Computed values

Compound	Space group	Case	Theory	Remark	Result	experimental value
V$_2$InO$_4$	I4$_1$/amd	-	r2SCAN+U	-	shear modulus 45 GPa; Young's modulus 126 GPa	-
AgInO$_5$As	P$\bar{1}$	-	r2SCAN	-	formation energy -1.2 eV per atom	-
Ti$_2$Rb$_4$NH$_2$OF$_{15}$	P1	-	QSGW	-	theoretical band gap 9.8 eV	-
V5Al2C3	R-3m	-	r2SCAN+DMFT at 600 K with a fixed double counting	-	magnetic ions' share of the states at the poorer edge of the gap by DMFT, taken as 0 if there is no gap or a wide band sets it 0.00 %	-
CuHfVO5	C2/m	-	r2SCAN	-	magnetic moment 0.0 μB per atom	-
CuHf$_2$Si$_3$	Pmmn	-	r2SCAN	-	density 8.98 g/cm³; energy above competing phases 11 meV/atom; cohesive energy 5.70 eV/atom; states at Fermi level 0.21 per eV per atom	-
CuLaSiTe$_4$	P$\bar{1}$	-	r2SCAN+rVV10	-	formation energy -0.7 eV per atom	-
ZrZn$_3$S$_5$	Pmma	-	r2SCAN+rVV10	-	formation energy -1.2 eV per atom	-
Hg$_2$Y	P6/mmm	-	the RPA on formation and cohesion (on r2SCAN's orbitals)	-	formation energy by the RPA -0.51 eV per atom; cohesive energy by the RPA 2.20 eV per atom	-
Zn2Mn3O8	P4332	-	r2SCAN+U	-	bulk modulus 160 GPa	-
Cu2ThO4	I41/a	-	HSE06	-	theoretical band gap 3.4 eV	-
LaAu3Zn5	P4/mmm	-	r2SCAN	-	theoretical band gap 0.0 eV	-
NbTaGe$_2$As$_6$	C2/m	-	r2SCAN+rVV10	-	formation energy -0.3 eV per atom	-
FeCsO$_2$	P2$_1$	-	r2SCAN+U	-	bulk modulus 38 GPa	-
Ni$_2$Ba$_2$O$_5$	I4$_1$/amd	-	r2SCAN	-	shear modulus 42 GPa; Young's modulus 109 GPa	-
AlCuNd$_2$O$_6$	P2$_1$/c	(11$\bar{3}$) face	r2SCAN	4f levels left out	ionization energy 6.2 eV	-
HfVF6	Fm-3m	-	r2SCAN	-	volume 17 Å³ per atom	volume = 16.25 Å³/atom (diffraction)
TiHf$_2$N$_4$	Pnma	-	r2SCAN+rVV10	-	volume 11 Å³ per atom	-
BiPt$_2$KFr$_3$Sb$_3$	Pm	(301) face	r2SCAN+rVV10	perhaps lowered by a distortion	surface energy 0.4 J/m²	-
Cu2PtRuO5	P2/m	-	r2SCAN	-	volume 13 Å³ per atom	-
Hg$_4$SiO$_4$	P1	-	r2SCAN+rVV10	-	formation energy -1.2 eV per atom	-
Cu5FeGa4Rh2O13	P-6m2	-	r2SCAN+U+rVV10	-	density 6.36 g/cm³; energy above competing phases 46 meV/atom	-
V3Mn	R-3m	-	r2SCAN	-	theoretical band gap 0.0 eV	-
Ag2MgO2	R-3m	-	r2SCAN	-	formation energy -1.1 eV per atom	-